DFT results

Task: estimate the PBEsol result for NaAsTe₂ (No. 127) (at 4.5 GPa).
Answer: lattice constant a 6.978 Å, lattice constant c 3.788 Å, density 6.358 g/cm³, mean distance to the nearest neighbour 2.931 Å, shortest distance from As to its first shell of neighbours 2.866 Å and longest distance from As to its first shell of neighbours 2.866 Å

Task: estimate the PBEsol result for Mn₂Fe₃Co₃ (No. 25) (remark: doubtful).
Answer: lattice constant a 2.443 Å, lattice constant b 7.818 Å, lattice constant c 4.244 Å, density 9.306 g/cm³ and mean distance to the nearest neighbour 2.397 Å

Measurements on GaP (P63mc) find a = 3.839, c = 6.34 Å (nanostructure, powder X-ray diffraction). Measurements on unstrained GaP (zincblende, F-43m) find a density of 4.13 g/cm³ (300 K).
Task: estimate the r2SCAN result for wurtzite gallium(III) phosphide (No. 186) ((0001) biaxial strain, ε = -0.75%).
Answer: lattice constant a 3.813 Å, lattice constant c 6.354 Å, density 4.180 g/cm³, mean distance to the nearest neighbour 2.346 Å, shortest distance from Ga to its first shell of neighbours 2.346 Å and longest distance from Ga to its first shell of neighbours 2.366 Å

Q: What does PBEsol give for GeSi₅ (No. 12) (uniaxial strain ε = -0.5% along [001])?
A: The lattice constant a is 6.683 Å, the lattice constant b is 11.58 Å, the lattice constant c is 6.342 Å, the density is 2.883 g/cm³, the mean distance to the nearest neighbour is 2.356 Å and the shortest distance from Ge to its first shell of neighbours is 2.391 Å.

Experimentally, HfNi5 (F-43m) has a = 6.69 Å (fcc).
Task: estimate the PBE result for HfNi5 (F-43m).
Answer: lattice constant a 6.676 Å, density 10.54 g/cm³ and mean distance to the nearest neighbour 2.485 Å

Q: What does PBE give for K₆TaNbO₁₆ (No. 5) ((001) biaxial strain, ε = -1%)?
A: The lattice constant a is 10.52 Å, the lattice constant b is 6.831 Å, the lattice constant c is 10.72 Å, the density is 3.336 g/cm³, the mean distance to the nearest neighbour is 1.856 Å and the shortest distance from Ta to its first shell of neighbours is 2.021 Å.

Measurements on unstrained LiAlO2 (α, R-3m) find a = 2.799, c = 14.18 Å and a density of 3.401 g/cm³.
Task: estimate the PBEsol result for alpha-lithium metaaluminate (No. 166) ((0001) biaxial strain, ε = -1%).
Answer: lattice constant a 2.775 Å, lattice constant c 14.22 Å, density 3.462 g/cm³, mean distance to the nearest neighbour 1.951 Å, shortest distance from Li to its first shell of neighbours 2.090 Å and longest distance from Li to its first shell of neighbours 2.090 Å

Q: What does PBE give for Ti₂Rh₃Co₃ (No. 115) ((001) biaxial strain, ε = +0.5%)?
A: The lattice constant a is 3.737 Å, the lattice constant c is 7.436 Å, the density is 9.296 g/cm³, the mean distance to the nearest neighbour is 2.602 Å, the shortest distance from Ti to its first shell of neighbours is 2.588 Å and the longest distance from Ti to its first shell of neighbours is 2.684 Å.

Task: estimate the r2SCAN+D3(BJ) result for Nb₂WMoS₈ (No. 25).
Answer: lattice constant a 3.258 Å, lattice constant b 12.18 Å, lattice constant c 5.652 Å, density 5.347 g/cm³, mean distance to the nearest neighbour 2.417 Å and shortest distance from W to its first shell of neighbours 2.404 Å

Task: estimate the PBE result for TiMnSn (No. 150).
Answer: lattice constant a 7.531 Å and lattice constant c 3.125 Å

Task: estimate the r2SCAN result for TaVWN₃ (No. 38) (at 3 GPa).
Answer: lattice constant a 2.801 Å, lattice constant b 2.854 Å, lattice constant c 14.76 Å, density 12.88 g/cm³, mean distance to the nearest neighbour 2.146 Å and shortest distance from Ta to its first shell of neighbours 2.153 Å

Task: estimate the PBE result for HfZrGe₂O₈ (No. 82) ((001) biaxial strain, ε = +1.6%).
Answer: lattice constant a 4.991 Å, lattice constant c 10.50 Å, density 6.890 g/cm³, mean distance to the nearest neighbour 1.877 Å, shortest distance from Hf to its first shell of neighbours 2.175 Å and longest distance from Hf to its first shell of neighbours 2.269 Å

Q: What does PBE give for a two-dimensional (2D) nanosheet of hafnium(IV) selenide (HfSe₂)?
A: The lattice constant a is 3.770 Å, the mean distance to the nearest neighbour is 2.688 Å and the height between the outermost atoms is 3.154 Å.

Q: What does r2SCAN+D3(BJ) give for ZrTiS₃Se (No. 156)?
A: The lattice constant a is 3.581 Å, the lattice constant c is 11.70 Å, the density is 4.017 g/cm³, the mean distance to the nearest neighbour is 2.513 Å, the shortest distance from Zr to its first shell of neighbours is 2.544 Å and the longest distance from Zr to its first shell of neighbours is 2.544 Å.

Q: What does PBEsol give for ordered AlP₀.₂₅Sb₀.₇₅ (No. 115)?
A: The lattice constant a is 4.239 Å, the lattice constant c is 11.96 Å, the density is 3.897 g/cm³, the mean distance to the nearest neighbour is 2.572 Å, the shortest distance from P to its first shell of neighbours is 2.455 Å and the longest distance from P to its first shell of neighbours is 2.455 Å.

Q: What does PBE give for a two-dimensional (2D) nanosheet of SnBiSbTe₄?
A: The lattice constant a is 4.410 Å, the mean distance to the nearest neighbour is 3.103 Å and the height between the outermost atoms is 11.22 Å.

In experiments on FeSi (P213), a = 4.489 Å (cubic) and the density is 6.1 g/cm³ (cubic, 298 K).
Q: What does PBE give for epsilon-iron monosilicide?
A: The lattice constant a is 4.448 Å, the density is 6.336 g/cm³, the mean distance to the nearest neighbour is 2.277 Å, the shortest distance from Si to its first shell of neighbours is 2.277 Å and the longest distance from Si to its first shell of neighbours is 2.757 Å.

Task: estimate the PBEsol result for Tl₂InBr₃ (No. 65).
Answer: lattice constant a 5.515 Å, lattice constant b 16.56 Å, lattice constant c 3.898 Å, density 7.121 g/cm³ and mean distance to the nearest neighbour 3.373 Å

Q: What does PBEsol give for Mg₃ZnSn₂O₈ (No. 166) (uniaxial strain ε = +1.6% along [0001])?
A: The lattice constant a is 6.068 Å, the lattice constant c is 15.07 Å, the density is 5.220 g/cm³, the mean distance to the nearest neighbour is 2.012 Å, the shortest distance from O to its first shell of neighbours is 1.981 Å and the longest distance from O to its first shell of neighbours is 2.105 Å.

Q: What does PBEsol give for CuBiF₄ (No. 65) (at 8 GPa) (remark: doubtful)?
A: The lattice constant a is 6.356 Å.

Task: estimate the PBE result for aluminium niobate (AlNbO₄) (No. 65) ((010) biaxial strain, ε = +2.4%).
Answer: lattice constant a 6.586 Å, lattice constant b 6.483 Å, lattice constant c 3.067 Å, density 4.663 g/cm³, mean distance to the nearest neighbour 1.973 Å and shortest distance from O to its first shell of neighbours 1.944 Å

Q: What does PBEsol give for W₃Re (No. 10) ((001) biaxial strain, ε = +1%)?
A: The lattice constant a is 2.747 Å, the lattice constant b is 4.479 Å, the lattice constant c is 5.151 Å, the density is 19.64 g/cm³, the mean distance to the nearest neighbour is 2.691 Å and the shortest distance from W to its first shell of neighbours is 2.686 Å.

Task: estimate the r2SCAN result for In₃Al₃AsSb₅ (No. 25) ((001) biaxial strain, ε = -1%).
Answer: lattice constant a 4.390 Å, lattice constant b 4.407 Å, lattice constant c 19.02 Å, density 5.004 g/cm³, mean distance to the nearest neighbour 2.670 Å and shortest distance from Sb to its first shell of neighbours 2.666 Å

Q: What does PBEsol give for TiTaNbC₃ (No. 107)?
A: The lattice constant a is 3.115 Å, the lattice constant c is 13.19 Å, the density is 9.283 g/cm³ and the mean distance to the nearest neighbour is 2.163 Å.